Crystal & Symmetry & Theory & Mean atomic volume [Å³/atom] & observed \\
\hline
SrHfPd2 & P4/mmm & DFT-r2SCAN & 21.7 & - \\
Ni2In3 & P-3m1 & DFT-PBEsol & 17.3 & volume = 17.65 Å³/atom (diffraction) \\
ZnCdHgS3 & Cc & DFT-r2SCAN & 23.4 & - \\
Mg2Pd5Au5 & C2/m & DFT-PBEsol & 15.7 & - \\
Ti5Re3 & Pmm2 & DFT-HSE06 & 15.7 & - \\
Ta6RhSb & P-4m2 & DFT-PBEsol & 17.4 & - \\
HgZn2S2Te & Imm2 & DFT-HSE06 & 24.5 & - \\
Co5Ga4Al & P4/mmm & PET-OMat-S (machine-learned potential) & 11.9 & - \\